Computed values

Q: What does r²SCAN+D3(BJ)-ATM give for Hf3AuN (Pm-3m) (+2% biaxial strain in the (110) plane)?
A: The mean atomic volume is 17.1 Å³/atom.

Q: What does PBEsol give for AlScAg<sub>2</sub>S<sub>2</sub>Te<sub>2</sub> (C2, No. 5)?
A: The directionally averaged hole effective mass (harmonic mean) is 0.662 m₀.

Q: What does HSE06 give for Na<sub>3</sub>LaTe<sub>3</sub> (R-3, No. 148)?
A: The calculated direct band gap is 3.165 eV and the median photon energy of the optical transitions is 5.352 eV.

Task: estimate the r2SCAN result for CuMnO2 (P-1) (-1% biaxial strain in the (001) plane).
Answer: magnetization M 0.00 μ_B/atom

When PbO2 (β, P42/mnm) is measured, the optical gap is 1.7 eV.
Q: What does TASK give for PbO<sub>2</sub> (Pnma, No. 62) (remark: doubtful: so small a gap may close between the k-points)?
A: The calculated energy gap is 0.10 eV.

Task: estimate the PBEsol result for MgAsP (C222, No. 21) (shear strain of +2.25% between the [001] and [010] directions).
Answer: median photon energy of the optical transitions 3.650 eV, strain energy 0.918 meV per atom and τ<sub>shear</sub> 0.584 GPa

Q: What does LDA give for ordered Bi<sub>2</sub>S<sub>0.5</sub>Te<sub>2.5</sub> (Cm, No. 8) (shear strain of +2.25% between the [010] and [001] directions)?
A: The calculated direct band gap is 0.400 eV.

Task: estimate the HSE06 result for Mg<sub>7</sub>S<sub>2</sub>Se<sub>2</sub>Te<sub>3</sub> (R3m, No. 160) (biaxially strained by -2.25% in the (11-20) plane).
Answer: unit-cell edge length a 4.241 Å, cell length c 72.42 Å, density 3.349 g/cm^3, average nearest-neighbor distance ⟨d<sub>NN</sub>⟩ 2.550 Å, shortest bond length from Se to its first coordination sphere 2.544 Å and maximum first-shell bond length around selenium 2.596 Å

Task: estimate the MACE-MPA-0 (machine-learned potential) result for Y<sub>4</sub>SeTe<sub>2</sub> (R-3m, No. 166).
Answer: bulk modulus 53 GPa

Task: estimate the r2SCAN result for AlB3As4 (R3m) (+3% uniaxial strain along [1-100]).
Answer: mean atomic volume 16.2 Å³/atom

Q: What does HSE06+D3(BJ) give for 1T-MoS<sub>2</sub> (P-3m1, No. 164) (at p = 2 GPa)?
A: The calculated energy gap is 0.00 eV.

In the lab, unstrained CdSe (P63mc) shows a volume of 28.05 Å³/atom (diffraction).
Task: estimate the OFR2 result for zincblende CdSe (F-43m, No. 216) ([111] axis strained uniaxially by +1.5%).
Answer: mean atomic volume 28.4 Å³/atom

Task: estimate the HSE06 result for BaSrNi2Zn2Ge4 (C222) (at 12 GPa).
Answer: calculated energy gap 0.00 eV

Task: estimate the HSE06 result for ordered MgS<sub>0.25</sub>Te<sub>0.75</sub> (P3m1, No. 156).
Answer: calculated direct band gap 2.704 eV

Task: estimate the r2SCAN result for Ga<sub>5</sub>IrZr (P4/mmm, No. 123).
Answer: density of states within about 0.2 eV of the Fermi energy 0.340 states/eV per atom

Q: What does MS-B86bl give for VS3 (Cmcm) (at 1 GPa)?
A: The density of states within about 0.2 eV of the Fermi energy is 0.316 states/eV per atom.

Measurements on MgC2 (tetragonal, ThC2 type) find a density of 2.07 g/cm³ (X-ray).
Q: What does HSE06 give for MgC<sub>2</sub> (C2/m, No. 12)?
A: The density is 2.218 g/cm^3, the average nearest-neighbor distance ⟨d<sub>NN</sub>⟩ is 1.566 Å, the unit-cell edge length a is 6.579 Å, the lattice parameter b is 3.431 Å, the cell length c is 6.654 Å and the interaxial angle β in the conventional cell is 105.6 degrees.

Task: estimate the PBEsol result for Ta<sub>2</sub>Se<sub>5</sub> (Cmmm, No. 65).
Answer: density of states within about 0.2 eV of the Fermi energy 0.581 states/eV per atom

Task: estimate the CAM-B3LYP result for orthorhombic ZrCaO<sub>3</sub> (Pnma, No. 62) ([010] axis strained uniaxially by +0.8%).
Answer: calculated direct band gap 8.882 eV and median photon energy of the optical transitions 13.63 eV

Task: estimate the mBEEF result for Sc<sub>4</sub>AgLi<sub>3</sub>Se<sub>8</sub> (P-3m1, No. 164).
Answer: formation energy from the elements -1.59 eV per atom

Q: What does HSE06 give for Sr<sub>5</sub>N<sub>2</sub>Se<sub>2</sub> (C2/m, No. 12)?
A: The calculated direct band gap is 1.701 eV and the directionally averaged hole effective mass (harmonic mean) is 1.643 m₀.

Q: What does r²SCAN+D3(BJ) give for Cu2ZnCdGa2S6 (P1) (-2.4% biaxial strain in the (001) plane)?
A: The mean atomic volume is 18.9 Å³/atom.

Task: estimate the PET-OMAD-S (machine-learned potential) result for Pb<sub>5</sub>Au<sub>2</sub> (R-3m, No. 166) (at p = 0.5 GPa).
Answer: mean atomic volume 28.3 Å³/atom

Q: What does rev-vdW-DF2 give for ordered GeSSe<sub>0.5</sub>Te<sub>0.5</sub> (Pm, No. 6)?
A: The mean atomic volume is 22.9 Å³/atom.